Simulation summary

At the PBEsol level, Ni3Pb2Se2 shandite shows a bulk elastic modulus of 71 GPa.
According to PBEsol, AlB2N2P in P3m1, no. 156 has a bulk elastic modulus of 202 GPa.
At the PET-OMAD-S (machine-learned potential) level, KTaO3 in Pm-3m, no. 221 (external pressure of 4 GPa) shows a bulk elastic modulus of 210 GPa. Experimentally, KTaO3 (Pm-3m) at ambient pressure has a bulk modulus of 230 GPa.
According to PET-OMAD-S (machine-learned potential), In2GaAlSb4 in P-42m, no. 111 has a bulk elastic modulus of 44 GPa.
At the PET-OMat-S (machine-learned potential) level, HfTiC in R3m, no. 160 shows a bulk elastic modulus of 135 GPa.
According to PET-OMAD-S (machine-learned potential), In2GaN3 in P-3m1, no. 164 has a bulk elastic modulus of 181 GPa.
At the PBEsol level, NaHF2 in R-3m shows a bulk elastic modulus of 35 GPa.
According to PBEsol, beta′-AuZn has a bulk elastic modulus of 143 GPa. As measured, it has a bulk modulus of 138.4 GPa (single crystal, from measured elastic constants).
At the PBEsol level, half-Heusler MgPtSb shows a bulk elastic modulus of 103 GPa.
According to PET-OMAD-S (machine-learned potential), CaPt5 in P6/mmm, no. 191 has a bulk elastic modulus of 186 GPa.
At the PBEsol level, AlCu2 in I4/mmm, no. 139 shows a bulk elastic modulus of 145 GPa.
According to PET-MAD-S 1.6 (machine-learned potential), BeZnS2 in P3m1 has a bulk elastic modulus of 83 GPa.
According to PBEsol, Al in Fm-3m (at 6 GPa) has a bulk elastic modulus of 109 GPa. When Al (Fm-3m) at ambient pressure is measured, the bulk modulus is 75 GPa (293 K).
At the PET-OMAD-S (machine-learned potential) level, In2S3 in R-3c, no. 167 shows a bulk elastic modulus of 77 GPa. In experiments on In2S3 (I41/amd), the bulk modulus is 63 GPa (powder, high-pressure X-ray diffraction).
At the vdW-DF-cx level, AgNi2Sn in Fm-3m shows a bulk elastic modulus of 150 GPa.
According to LDA, half-Heusler NbFeBi in F-43m, no. 216 has a bulk elastic modulus of 173 GPa.
According to PBEsol, KO in P6_3/mmc, no. 194 has a bulk elastic modulus of 32 GPa.
At the MACE-MPA-0 (machine-learned potential) level, ordered AlP0.5As0.5 in R-3m, no. 166 shows a bulk elastic modulus of 93 GPa.
According to PBEsol, Y3PbS4 in Pm-3m, no. 221 has a bulk elastic modulus of 88 GPa.
At the PET-OMAD-S (machine-learned potential) level, ordered Cd0.75Hg0.25S in Cm, no. 8 shows a bulk elastic modulus of 60 GPa.
At the PBEsol level, wurtzite BP in P63mc (-3.6% biaxial strain in the (11-20) plane) shows a bulk elastic modulus of 213 GPa. In the lab, unstrained BP (F-43m) shows a bulk modulus of 172 GPa.
At the LDA level, bcc V shows a bulk elastic modulus of 207 GPa. Experimentally, it has a bulk modulus of 155 GPa (bcc, single crystal, 300 K, adiabatic).
At the PBEsol level, CsAu3S2 in P-3m1, no. 164 shows a bulk elastic modulus of 12 GPa.
According to PET-MAD-S 1.6 (machine-learned potential), RuIrAgCu in P3m1, no. 156 has a bulk elastic modulus of 184 GPa.
At the PBEsol level, MgZnSSe in R3m shows a bulk elastic modulus of 60 GPa.
At the PBEsol level, B3 BeSe (+1.2% [110] uniaxial strain) shows a bulk elastic modulus of 78 GPa. In experiments on unstrained BeSe (zincblende, F-43m), the bulk modulus is 92 GPa.
At the PBEsol level, Sr2Pb in Pnma shows a bulk elastic modulus of 23 GPa.
At the PBEsol level, Pd2AuAgSn in P3m1 shows a bulk elastic modulus of 127 GPa.
At the PBEsol level, ordered Cd0.5Zn0.5S in R3m, no. 160 shows a bulk elastic modulus of 68 GPa.
According to PBEsol, Sc2AlN3 in I4/mmm, no. 139 (+1.5% [001] uniaxial strain) has a bulk elastic modulus of 210 GPa.
According to PBEsol, fcc Pt has a bulk elastic modulus of 290 GPa. As measured, Pt (Fm-3m) has a bulk modulus of 276 GPa (fcc).
At the PET-OMat-S (machine-learned potential) level, Ti3Ru2Al in P4/mmm shows a bulk elastic modulus of 164 GPa.